Simulation summary

Within evGW0@PBEsol, the (100) face of Cu2SiSSe2 (Cmc21) (5.7 Å thick layer) is found to have a calculated Eg^dir of 3.434 eV. Within r²SCAN, Co5Ga4Ge (P4/mmm) (remark: doubtful) is found to have an elastic constant C44 of 81.46 GPa, a Poisson's ratio (Voigt–Reuss–Hill average) of 0.331, an isotropic aggregate VP of 5.475 km s⁻¹, a polycrystalline transverse sound velocity of 2.751 km s⁻¹ and an elastic-constant Debye temperature TD of 404.9 K. Sn5MgTe6 (C2/m) was studied in PBEsol, where its average volume per atom equals 30 Å³ per atom. S_N (site 3 of 3) in AlB3N3As (Pm) (site fraction 1/12) was studied in HSE12, where its average DOS within approximately ±0.4 eV of the Fermi level equals 0.137 states/eV per atom. Ca4IrO6 (R-3c) was studied in AK13, where its maximum atom-resolved spin moment equals 0.636 μ_B. In the lab, Ca4IrO6 (R-3c) shows an ordered moment of 0.42 μB (for Ir, 4 K, neutron powder diffraction). Within LDA, PdTl2Cl6 (Fm-3m) is found to have an average volume per atom of 23 Å³ per atom. The (10-10) face of SnMn3 (P63/mmc) (4.6 Å thick layer) was studied in PBEsol+SOC (remark: doubtful), where its net magnetization equals 0.4 μ_B/atom. Within r²SCAN, Hf substituting for Al in B2 CoAl (Pm-3m) (1 in 16) is found to have a cell parameter a of 2.847 Å, an average distance from the dopant site to its 8 nearest neighbors of 2.514 Å and a ΔV/V (per-atom volumes) of 2.507 %. Within BEEF-vdW, the (010) face of Y6CSe3S2 (C2/m) (17.4 Å thick layer) (remark: doubtful: it includes the strain energy of another functional's geometry) is found to have a surface energy γ of 0.9 J m⁻². Zn4CdO5 (I-4) was studied in MACE-MPA-0 (machine-learned potential), where its enthalpy of formation equals -1.5 eV atom⁻¹. A neutral Ca vacancy (4-fold site) in Ca3TaN3 (Cmcm) (28-atom cell) was studied in DD-r²SCANH+SOC, where its calculated maximum gap around the Fermi energy equals 1.146 eV and its calculated highest occupied to lowest unoccupied eigenvalue gap equals 1.146 eV. Within HSE06, the (10-11) face of PtSrO3 (R-3) (9.2 Å thick layer) is found to have a CBM depth below vacuum of 4.4 eV. The (001) face of OsSc4Cl4 (C2/c) (12.1 Å thick layer) was studied in PBEsol, where its surface energy γ equals 1.3 J m⁻². Within PBEsol, the (100) surface of CsCuSe (Cmcm) (8.2 Å film) is found to have an ionization potential (IP) of 2.8 eV. Within PBEsol, Ag_Pt (site 3 of 5) in CuNi3Pt12 (P4/mmm) (4.17% Ag doping) is found to have an average DOS within approximately ±0.4 eV of the Fermi level of 1.315 states/eV per atom, a spin polarization near the Fermi level of -18.82 % and a maximum atom-resolved spin moment of 0.599 μ_B. Within r²SCAN, a neutral Ge vacancy in La2Ni2GeSi (P-6m2) (24-atom cell, from the pure elements) is found to have a formation energy E_f of 2.8 eV. The (11-20) face of NbTa2HfC4 (R3m) (4.8 Å thick layer) was studied in HSE06, where its calculated Eg equals 0.0 eV. As_S (site 5 of 8) in Zn5Mg3S8 (P3m1) (site fraction 1/24) was studied in PBEsol, where its ΔE_sub equals 3.6 eV. Within r²SCAN, the (100) face of Cu3Ag (P4/nmm) (5.5 Å thick layer) is found to have a surface energy γ of 1.5 J m⁻². Cu_Se× in CrCu4Se4 (I-42m) (36-atom supercell) was studied in r²SCAN, where its average DOS within approximately ±0.4 eV of the Fermi level equals 0.454 states/eV per atom, its spin polarization near the Fermi level equals 69.04 %, its net μ_spin per cell equals 9.009 μ_B and its maximum atom-resolved spin moment equals 3.242 μ_B. Within r²SCAN+D3(BJ)-ATM, As_Sn in antiperovskite SnCa3O (site fraction 1/8) (remark: doubtful) is found to have a net μ_spin per cell of 0.294 μ_B and a maximum atom-resolved spin moment of 0.006 μ_B. Within PET-MAD-S 1.6 (machine-learned potential), V_Hf× (site 6 of 6) in TiHf6C5N2 (Cm) (pure-element reservoirs, 42-atom supercell) is found to have a formation energy E_f of 6.1 eV. Within r²SCAN, V_Hf× (site 3 of 3) in Hf3S4Te2 (P3m1) (pure-element reservoirs, 36-atom supercell) (remark: doubtful: it includes the strain energy of another functional's geometry) is found to have a formation energy E_f of 4.8 eV. Within HSE06, the (010) face of BiScS2 (C2/c) (7.3 Å thick layer) is found to have an ionization potential (IP) of 4.3 eV. V_O× (site 7 of 8) in lithium trivanadate (P21/m) (48-atom supercell) was studied in HSE06 (remark: doubtful), where its calculated maximum gap around the Fermi energy equals 1.300 eV. Rh2TiSi (I4/mmm) was studied in r²SCAN+SOC, where its average DOS within approximately ±0.4 eV of the Fermi level equals 0.462 states/eV per atom. The (100) face of HfCuP2 (P4/nmm) (10.6 Å thick layer) was studied in SevenNet-l3i5 (machine-learned potential), where its surface energy γ equals 1.4 J m⁻². Cs_Ba in barium silicide (P6/mmm) (6.25% Cs doping) was studied in HSE12, where its average DOS within approximately ±0.4 eV of the Fermi level equals 0.364 states/eV per atom. AlNaSi (P4/nmm) was studied in PBEsol, where its average DOS within approximately ±0.2 eV of the Fermi level equals 0.145 states/eV per atom. Within r²SCAN, SnGa2Y4Ge3 (Cm) is found to have a B0 of 76 GPa. A sheet of 1T-Ta2CS2 (P-3m1) (1 layer) was studied in rVV10, where its cleavage energy Ecl equals 0.5 J m⁻². W3V3N4 (P4mm) was studied in PBEsol, where its average DOS within approximately ±0.4 eV of the Fermi level equals 0.493 states/eV per atom.